Simulation summary

tetragonal FeTe (space group P4/nmm), sheet, 1 layer / rev-vdW-DF2 / work function Φ 4.48 eV [experimental value: FeTe (P4/nmm): work function 4.43 eV (film, 10 layers, (001) face, UPS)]
NiPtSi2(100) slab (space group Pmn2_1), thickness t = 7.0 Å / DFT (PBEsol) / work function Φ 4.94 eV
cobalt(110) slab (space group Fm-3m), thickness t = 7.4 Å / DFT (PBEsol) / work function Φ 4.47 eV [experimental value: Co (fcc, Fm-3m): work function 5 eV]
GeSb2Se2Te2 (space group R3m), sheet, 1 layer / LDA+SOC (remark: doubtful) / work function Φ 4.62 eV
IrMoO5 (space group Amm2), (010) surface, 5.9 Å film / r2SCAN meta-GGA / work function Φ 5.63 eV
Al2NP (space group R-3m), (10-10) surface, 4.6 Å film / DFT (PBE) / work function Φ 4.86 eV
Nb2N3(10-10) slab (space group P-3m1), thickness t = 10.4 Å / rev-vdW-DF2 / work function Φ 3.74 eV
NiRuMo(001) slab (space group C2/m), thickness t = 6.0 Å / DFT (PBEsol) / work function Φ 4.95 eV
MoTiN(110) slab (space group I4_1md), thickness t = 7.4 Å / optB88-vdW / work function Φ 3.73 eV
MnNi(10-10) slab (space group R-3m), thickness t = 6.3 Å / DFT (PBE) (remark: doubtful) / work function Φ 4.37 eV
Zr3CN2(001) slab (space group I4/mmm), thickness t = 13.8 Å / r2SCAN meta-GGA / work function Φ 2.27 eV
tantalum diselenide, 2D slab / DFT (PBE) / work function Φ 5.38 eV
WMoSi4 (space group Cmme), (110) surface, 3.9 Å film / DFT (PBEsol) / work function Φ 5.06 eV
Ge3C(11-20) slab (space group R3m), thickness t = 5.5 Å / r2SCAN meta-GGA / work function Φ 4.76 eV
cobalt aluminide(11-20) slab (space group R-3m), thickness t = 8.1 Å / DFT (PBE) / work function Φ 4.10 eV
orthorhombic ruthenium diboride(100) slab, thickness t = 8.5 Å / DFT (PBEsol) / work function Φ 5.11 eV
Al3AuCo(11-20) slab (space group P3m1), thickness t = 6.1 Å / DFT (PBE) / work function Φ 4.44 eV
FeNiB2 (space group P21/m), (010) surface, 6.0 Å film / DFT-LDA / work function Φ 5.48 eV
Pt2GeSi (space group Pmma), (100) surface, 9.9 Å film / RPBE / work function Φ 4.56 eV
Mo3WSeTe7 (space group Pm), 2D slab, 2-layer stack / rev-vdW-DF2 / work function Φ 4.42 eV
Ni2P2S3Te3 (space group Cm), sheet, 2 layers / DFT-LDA (remark: doubtful) / work function Φ 4.91 eV
C40 CrSi2 (space group P6222), (0001) surface, 6.4 Å film / r2SCAN meta-GGA (remark: doubtful) / work function Φ 4.23 eV [experimental value: CrSi2 (P6222): work function 3.7 eV]
NbTaPdS6 (space group Cm), 2D slab, 1 monolayer / DFT (PBE) / work function Φ 5.69 eV
RuMoN2(11-20) slab (space group P6_3/mmc), thickness t = 4.3 Å / PW91 / work function Φ 4.22 eV
MoZrP2(11-20) slab (space group P-6m2), thickness t = 8.2 Å / DFT (PBEsol) / work function Φ 3.94 eV
Hf2CO (space group R-3m), (10-10) surface, 4.7 Å film / DFT (PBEsol) / work function Φ 3.86 eV
rock-salt manganese monoxide(110) slab, thickness t = 9.4 Å / PW91 (remark: not the ground state) / work function Φ 3.52 eV
FePd2Ni4 (space group C2/m), (100) surface, 4.2 Å film / r2SCAN meta-GGA / work function Φ 4.59 eV
fcc nickel(001) slab, thickness t = 12.1 Å / DFT (PBE) / work function Φ 4.94 eV [experimental value: work function 5.22 eV ((001) face)]
Ni2PAs (space group P-6m2), (11-20) surface, 7.0 Å film / r2SCAN meta-GGA / work function Φ 5.18 eV
nickel monosilicide, (001)-oriented film, approx. thickness 11 Å, Pd instead of the outermost Ni / DFT (PBEsol) / work function Φ 4.59 eV
WC-type niobium mononitride(11-20) slab (space group P-6m2), thickness t = 8.8 Å / DFT (PBEsol) / work function Φ 4.15 eV [experimental value: NbN (phase not stated): work function 3.92 eV]